crystal & space group & system & observed & functional & remark & result \\
\hline
Au3NbS2Se2 & Cmm2, no. 35 & - & - & PBEsol & without LO-TO splitting & highest zone-center phonon frequency 369 cm-1 \\
SrB2S4 & I4/m & - & - & rSCAN & - & mean electron effective mass 0.46 m_e \\
Ge3In2Te6 & R-3m, no. 166 & - & - & LDA & - & density of states within about 0.4 eV of the Fermi level 0.308 states/eV per atom \\
Fe6PtPdIr2 & P4mm & - & - & LDA & not the ground state & net magnetic moment 1.39 μB/atom \\
La2GaTe & R-3m & - & - & AM05 & - & volume 31.6 Å³/atom \\
CaAlNO & Pca2_1, no. 29 & - & - & SevenNet-l3i5 (machine-learned potential) & without LO-TO splitting & highest zone-center phonon frequency 777 cm-1 \\
La2AsBi & P4/mmm, no. 123 & - & - & PBEsol & - & bulk modulus 61 GPa \\
Cr3B4 & Immm & -2.4% uniaxial strain along [001], other dimensions held & - & r2SCAN & - & density of states within about 0.2 eV of the Fermi level 0.613 states/eV per atom; energy relative to the unstrained cell 10.01 meV/atom; uniaxial stress, positive in tension -17.09 GPa \\
C8H7BrO2Ru & P-1, no. 2 & - & - & GW (G0W0 from r2SCAN) & - & theoretical band gap 4.89 eV \\
Ti3In & I4/mmm, no. 139 & - & - & r2SCAN & - & volume 18.0 Å³/atom \\
Cd6InSb & I4/mmm, no. 139 & - & - & HISS & - & theoretical band gap 0.00 eV \\
CrRuFeAl & F-43m & - & - & LDA & - & formation energy -0.24 eV/atom \\
Co3Au3Sn2 & P-4m2, no. 115 & - & - & BEEF-vdW & doubtful: it includes the strain energy of another functional's geometry & formation energy 0.20 eV/atom \\
Ca2ScNbO6 & Fm-3m, no. 225 & - & - & r2SCAN & - & theoretical smallest direct gap 3.277 eV \\
Sc2GaAlN4 & I-4, no. 82 & - & - & MACE-MPA-0 (machine-learned potential) & without LO-TO splitting & highest zone-center phonon frequency 612 cm-1 \\
Ti4WIn3 & P4/mmm, no. 123 & - & - & MACE-MPA-0 (machine-learned potential) & - & elastic constant C44 72.63 GPa; Poisson's ratio (Hill average) 0.312; longitudinal speed of sound in a polycrystal 4.715 km/s; transverse speed of sound in a polycrystal 2.465 km/s; elastic Debye temperature 309.8 K \\
HfSi4C4Sn & Cm, no. 8 & - & - & r2SCAN+rVV10 & doubtful: it includes the strain energy of another functional's geometry & formation energy 0.12 eV/atom \\
Al4BP5 & I-4m2, no. 119 & - & - & HSE06 & - & theoretical band gap 1.78 eV \\
CuAgBiF8 & Cm, no. 8 & -2.25% uniaxial strain along [100], other dimensions held & - & PBEsol & - & density of states within about 0.4 eV of the Fermi level 0.364 states/eV per atom; spin polarisation near the Fermi level -10.53 %; largest spin moment on one atom 0.655 μB; energy relative to the unstrained cell 2.530 meV/atom; uniaxial stress, positive in tension -1.618 GPa \\
SiBi4Te7 & P-3m1, no. 164 & +1.5% biaxial strain in the (0001) plane, other dimensions held & - & GFN1-xTB (tight binding) & - & energy relative to the unstrained cell 4.931 meV/atom; mean in-plane stress, positive in tension 1.755 GPa \\
CO2-III & Cmce & +2.25% biaxial strain in the (010) plane, other dimensions held & CO2 (alpha-CO2 (cubic), Pa-3): highest zone-centre phonon = 2344 cm⁻¹ (film, 65 K, infrared transmission spectroscopy) & HSE06+D3 & without LO-TO splitting & highest zone-center phonon frequency 2452 cm-1 \\
ZrFeCo4 & F-43m, no. 216 & -1.2% biaxial strain in the (001) plane & - & PBEsol & - & density of states within about 0.2 eV of the Fermi level 1.094 states/eV per atom; spin polarisation near the Fermi level -62.29 %; largest spin moment on one atom 2.743 μB; magnetocrystalline anisotropy (positive for an easy axis) 0.029 meV/atom; magnetocrystalline anisotropy per volume (positive for an easy axis) 0.387 MJ/m³; orbital moment of the most magnetic element 0.077 μB \\
HfSnPtSe6 & P3m1, no. 156 & - & - & r2SCAN+D3(BJ) & - & lattice constant a 3.757 Å; lattice constant c 17.86 Å; density 7.344 g/cm³; mean distance to the nearest neighbour 2.626 Å \\
La5ScAs6 & C2/m, no. 12 & - & - & PET-OMAD-S (machine-learned potential) & - & formation energy -1.36 eV/atom \\